Computed values

HSE06 gives phi-AgIn₂ a DOS near EF (about ±0.4 eV) of 0.334 states/eV per atom.
r2SCAN predicts that Ga₇NSb₆ (R3m) has a DOS near EF (about ±0.4 eV) of 0.110 states/eV per atom.
PBEsol predicts that BaSrCuO₂Se (I4/mmm) ((001) biaxial strain, ε∥ = +1.5%, ε⊥ = 0) has a DOS near EF (about ±0.4 eV) of 0.380 states/eV per atom, a strain-induced change in total energy of 5.676 meV atom⁻¹ and a half-trace of the in-plane stress tensor (compression negative) of 3.057 GPa.
PBEsol predicts that Mn₃Pt (R3̄m) has a DOS near EF (about ±0.4 eV) of 1.336 states/eV per atom, a degree of spin polarisation around EF of 9.62 % and a largest single-site spin moment (m_max) of 0.534 μ_B. Experiment gives Mn3Pt (Pm-3m) an ordered moment of 3 μB (for Mn, 77 K, neutron powder diffraction).
r2SCAN gives Nb2CoAl8 (P4/mmm) a DOS near EF (about ±0.4 eV) of 0.465 states/eV per atom.
HSE12s gives Ba₂Au₄ZnGaIn₂ (C222) a DOS near EF (about ±0.4 eV) of 0.492 states/eV per atom.
LDA (VWN) predicts that ZrTiPd (Cmcm) has a DOS near EF (about ±0.4 eV) of 0.810 states/eV per atom.
r²SCAN+D3(BJ) predicts that AgPdSn (Pmc2₁) (with the lattice vectors of AgInSn) (remark: doubtful: a control may not isolate what it is meant to, or may not be quite as described) has a DOS near EF (about ±0.4 eV) of 0.440 states/eV per atom.
PBEsol gives Cu₂PdSn (P4/mmm) a DOS near EF (about ±0.4 eV) of 0.390 states/eV per atom, a Hill-averaged shear modulus GH of 45.27 GPa, an E_VRH of 123.3 GPa, a maximum phonon frequency at Γ (simulation cell) of 223.3 cm-1, an energy of mixing ΔE_mix (reference states: Pd₃Sn and Cu₃Sn, both in space group Pm3̄m) of -30.27 meV atom⁻¹ and a Voigt-Reuss-Hill Poisson ratio ν_VRH of 0.362.
r²SCAN+rVV10 predicts that MoSi2-type TaNi₂ has a DOS near EF (about ±0.4 eV) of 0.421 states/eV per atom.
PBEsol predicts that Sc₂TiPd₃ (P2/m) has a DOS near EF (about ±0.4 eV) of 0.998 states/eV per atom.
rVV10 predicts that Y₃AlHf₂N₄ (Cm) has a DOS near EF (about ±0.4 eV) of 0.451 states/eV per atom, a Hill-averaged shear modulus GH of 52.78 GPa, an E_VRH of 137.8 GPa, a maximum phonon frequency at Γ (simulation cell) of 549.0 cm-1, an energy of mixing ΔE_mix (reference states: Al₂HfN₂ and Y₂HfN₂, both in space group R3̄m) of 16.64 meV atom⁻¹ and a Voigt-Reuss-Hill Poisson ratio ν_VRH of 0.305.
PBEsol predicts that fluorite-type YH₂ has a DOS near EF (about ±0.4 eV) of 0.227 states/eV per atom, an intraband plasma frequency ωp (isotropic average) of 4.638 eV and a bulk resistivity × MFP, directional mean of 14.81 10⁻¹⁶ Ω m². Experiment gives YH2 (Fm-3m) a plasma energy of 4.45 eV (film, ellipsometry).
HSE06 predicts that Mg₄NbSO₄ (I4/m) has a DOS near EF (about ±0.4 eV) of 0.287 states/eV per atom and an energy of mixing ΔE_mix (reference states: Mg₄NbO₅ and Mg₄NbS₅, both in space group I4/m) of 131.7 meV atom⁻¹.
SCAN predicts that AuPbBi (F4̄3m) (remark: doubtful) has a DOS near EF (about ±0.4 eV) of 0.351 states/eV per atom.
vdW-DF-cx predicts that TaNbW₂C₂ (Pm) has a DOS near EF (about ±0.4 eV) of 0.389 states/eV per atom.